At the r²SCAN+SOC level, Cu substituting for Zn in PtAu2Zn in P4mm (1 in 8) shows a near-Fermi-level density of states (DOS, window half-width ≈ 0.4 eV) of 0.295 states/eV per atom. According to r²SCAN+rVV10, Se replacing S in rhombohedral V2CS2 in R-3m (1 out of 14) has a near-Fermi-level density of states (DOS, window half-width ≈ 0.4 eV) of 0.354 states/eV per atom. According to r2SCAN, the orthorhombic Nb3SiN(1 1 0) surface in Cmcm (9.4 Å thick film) has a near-Fermi-level density of states (DOS, window half-width ≈ 0.2 eV) of 0.556 states/eV per atom. At the HSE12s level, a neutral La vacancy in hexagonal Cu2Ni3La in P6/mmm (36-site supercell) shows a near-Fermi-level density of states (DOS, window half-width ≈ 0.4 eV) of 0.346 states/eV per atom. At the HSE06+D3 level, monoclinic GaIn3TeSe2S in P2/m shows a V/N of 29.5 A^3/atom. At the PBEsol level, a (010) film of V3WRu2 (about 13 Å thick ({110} on the underlying cubic axes), with Fe for the outermost Ru) shows a total magnetic moment per atom of 0.02 μ_B/atom. According to HSE06, the trigonal Ag2SrTe2(10-11) surface in P-3m1 (14.2 Å thick film) has a mean nearest-neighbour distance of 2.922 Å, a slab thickness between the outermost nuclei of 11.73 Å and a min. internuclear distance of 2.777 Å. According to HSE12s, the (11-20) facet of rhombohedral Cr2AlC (chromium aluminum carbide) in R-3m (7.0 Å thick film) has a computed Eg of 0.00 eV. Experimentally, bulk Cr2AlC (MAX phase, P63/mmc) has a band gap of 0 eV (a metal, no gap). According to PET-OMAD-S+D3(BJ) (machine-learned potential), Mg4Hg6Te3S5Se2 in C2 has a V/N of 26.6 A^3/atom. According to PET-MAD-S 1.6 (machine-learned potential), tetragonal ordered ZnS0.2Se0.8 in I-4 has a GH of 30.90 GPa, a Young's modulus E in the Hill approximation of 79.71 GPa, a C11 of 97.58 GPa, a C12 of 41.87 GPa, a C13 of 50.29 GPa and a C33 of 89.30 GPa. According to rev-vdW-DF2, the tetragonal NiRuW2(1 0 0) surface in I4/mmm (7.6 Å thick film) (remark: doubtful: it includes the strain energy of another functional's geometry) has a surface energy per unit area of 3.44 J/m2. According to AM05, trigonal Al3Y9SO2 in P-3m1 (remark: doubtful: it includes the strain energy of another functional's geometry) has an alloy formation enthalpy from the Pm-3m parent compounds Y3AlO and Y3AlS of 7.517 meV atom⁻¹. According to HSEsol, tetragonal NiLaCa2 in P4mm has a computed Eg of 0.00 eV. At the PBEsol level, the (0 0 1) facet of monoclinic GaVO4 (gallium vanadate) in C2/m (6.2 Å thick film) shows an electron affinity χ of 4.62 eV. According to PBEsol, Te replacing As in orthorhombic SnZnPAs in I212121 (1 out of 8) has a computed largest eigenvalue gap in the neighborhood of the Fermi level of 0.227 eV and a computed HOMO-LUMO gap of 0.000 eV. At the PBEsol level, InGaB2As2P2 in P1 shows a V/N of 17.6 A^3/atom. At the r2SCAN level, the (100) surface of KCdAs in P4/nmm (9.0 Å film) shows a surface energy per unit area of 0.45 J/m2. According to PBEsol, a neutral Zn vacancy (site 2 of 2) in tetragonal Zn3AgTi12 in P4/mmm (32-atom supercell, elemental reference states) has a defect formation energy of 3.31 eV. At the r²SCAN+rVV10 level, Fe replacing W in scheelite-type calcium tungstate (12.5% Fe-doped) shows a computed largest eigenvalue gap in the neighborhood of the Fermi level of 1.742 eV and a computed HOMO-LUMO gap of 1.742 eV. At the rev-vdW-DF2 level, the (110) surface of La2PdZn in P21/m (10.6 Å film) (remark: doubtful: it includes the strain energy of another functional's geometry) shows a surface energy per unit area of 1.14 J/m2. According to PBEsol, a (100) thin film of ZrMn2Ge2 (thickness ≈ 8 Å, indices referred to the ordered cell, Ti substituted for the outermost Mn) has a total magnetic moment per atom of 0.05 μ_B/atom. At the HSE06 level, hexagonal zinc telluride in P63mc shows a computed largest eigenvalue gap in the neighborhood of the Fermi level of 2.186 eV and a computed HOMO-LUMO gap of 2.186 eV. Experiment gives ZnTe (P63mc) a band gap of 2.3 eV (nanostructure, micro-photoluminescence of single nanowires at room temperature). At the r2SCAN level, the (010) surface of Sr2PtZn in Amm2 (4.4 Å film) shows a mean nearest-neighbour distance of 2.767 Å, a slab thickness between the outermost nuclei of 3.767 Å and a min. internuclear distance of 2.518 Å. According to HSE06, the hexagonal RhIrMg4Ge2(11-20) surface in P-6m2 (10.7 Å thick film) has a computed Eg of 0.00 eV. According to HSE06+D3(BJ), P replacing Se (site 2 of 3) in monoclinic PdTa2Se6 in C2/m (1 out of 18) has a near-Fermi-level density of states (DOS, window half-width ≈ 0.4 eV) of 0.150 states/eV per atom. According to r2SCAN, Ge substituting for Ga (site 1 of 3) in FeGa in R-3m (1 in 13) has a near-Fermi-level density of states (DOS, window half-width ≈ 0.4 eV) of 0.475 states/eV per atom, a spin polarization near EF of -56.33 %, a net μ_spin per cell of 29.22 μB and a largest local magnetic moment (spin contribution) of 2.555 μB. According to r2SCAN, trigonal Cu2Mg2Sr3As4 in P-3m1 has a lattice parameter a of 4.317 Å and a c-axis lattice parameter of 15.98 Å. At the vdW-DF2 level, cubic Zn2PtCo in Fm-3m (remark: doubtful) shows a near-Fermi-level density of states (DOS, window half-width ≈ 0.4 eV) of 0.599 states/eV per atom. At the PBEsol level, a neutral Ag-on-Zn antisite defect (site 2 of 4) in trigonal Ga4Zn7Ag in P-3m1 (48-site supercell) shows a near-Fermi-level density of states (DOS, window half-width ≈ 0.4 eV) of 0.318 states/eV per atom. According to HSE06, tetragonal PtLa3Te2 in I4/mmm has a near-Fermi-level density of states (DOS, window half-width ≈ 0.2 eV) of 0.545 states/eV per atom. At the MACE-MPA-0 (machine-learned potential) level, a neutral Te vacancy (site 3 of 3) in monoclinic AlBa2Te4 in P21/m (28-atom supercell, elemental reference states) (remark: doubtful: the cells may differ in a second way, such as a distortion that only some of them made, so their differences needn't come from the stated change) shows a defect formation energy of 0.75 eV. According to HSE06, the ZnTi2N MAX phase(10-10) surface (12.9 Å thick film) has an electron work function of 3.92 eV.